C4H6AgF6N2Sb (P21/c): calculated and measured properties

Volume. Measurements give 12.90 Å³/atom (100 K, diffraction). Calculations give 12.01 Å³/atom with r²SCAN+rVV10.